When hexagonal GaF3 [P6322] is calculated with r2SCAN+rVV10, the volume is 11 Å³ per atom. In experiments on GaF3 (R-3c), the volume is 11.77 Å³/atom (293 K, diffraction). When zincblende MnSb is calculated with DFT (r2SCAN), the volume is 30 Å³ per atom. Experimentally, MnSb (P63/mmc) has a volume of 21.26 Å³/atom (diffraction). We ran DFT (PBEsol) on cubic Zr3V3C [Fd-3m] and found that its volume is 16 Å³ per atom. We ran r2SCAN+rVV10 on CrHfO5 [Pnma] and found that its volume is 14 Å³ per atom.